Calculations on rhombohedral AgGaPd2Sc4 [R-3m, rhombohedral] with r2SCAN yield an ε″ (interband, 0.5 eV) of 90, an ε″ (interband, 0.75 eV) of 29, an ε″ (interband, 1 eV) of 13, an ε″ (interband, 1.25 eV) of 8.5, an ε″ (interband, 1.5 eV) of 7.5 and an ε″ (interband, 2 eV) of 7.0.
With r2SCAN, we obtain for CoNi [C2/m] a density of electronic states at εF of 0.80 per eV per atom.
With r2SCAN+rVV10, we obtain for monoclinic C5H5BClNO2 [P2_1/c, monoclinic] a volume per atom of 10.6 Å3/atom. In experiments on it, the volume is 11.15 Å³/atom (120 K, diffraction).
Calculations on SrAu4As2 [P42/mnm] with HSE06 yield a computed band gap with SOC of 0.00 eV.